Calculated properties

GGA-PBEsol run on monoclinic NaLiAg₂Sr₂S₄ [Cm] finished: static ε_r = 11.5
LDA+SOC run on tetragonal MgAgZn₂ [P4/mmm] finished: formation energy = -0.10 eV/atom
r²SCAN run on monoclinic Na₃LiSr₂Se₄ [Cm] finished: direction-averaged optical dielectric constant = 4.075, orientationally averaged refractive index in the long-wavelength limit = 2.019
r²SCAN run on tetragonal Y₂Ag [I4/mcm] finished: ρλ along the c-axis = 10.44 10⁻¹⁶ Ω m²
SCAN run on tetragonal TiIn₃ [I4/mmm] finished: near-Fermi-level density of states (DOS, window half-width ≈ 0.2 eV) = 0.475 states/eV per atom, mean magnitude of the group velocity on the Fermi surface = 4.848 10⁵ m/s
r²SCAN run on monoclinic BeMg₃SeTe₃ [Cm] finished: Mg-site bond length averaged over the 4 nearest neighbours = 2.726 Å
HSE03 run on B2 RhIn, biaxial ε_∥ = -3%, (001) plane finished: volume = 16.3 Å^3/atom [experiment: unstrained RhIn (Pm-3m): volume = 16.32 Å³/atom (diffraction)]
HSE run on tetragonal Y₂Pd₂O₅ [P4₂/m] finished: calculated E_gap = 2.99 eV